Computed values

Formula & Space group & Functional & Result & lab value \\
\hline
triclinic C15H11BrO2S & #2 & HSE06 hybrid DFT & calculated smallest direct gap 3.58 eV; calculated band gap with SOC 3.55 eV & - \\
trigonal NaLaBe2H8 & #147 & r2SCAN meta-GGA & calculated smallest direct gap 3.94 eV & - \\
In3Ti2Cl9 & Cmc21 & r2SCAN+U+rVV10 & calculated smallest direct gap 1.63 eV & - \\
orthorhombic PbO (lead(II) oxide) & #19 & HSE06 hybrid DFT & calculated smallest direct gap 2.95 eV; calculated band gap with SOC 2.60 eV; calculated minimum direct band gap with spin-orbit coupling 2.75 eV & PbO (P4/nmm): smallest direct gap 2.84 eV (300 K, optical absorption), band gap 1.94 eV (an indirect gap, at 300 K, by optical absorption, on a single crystal) \\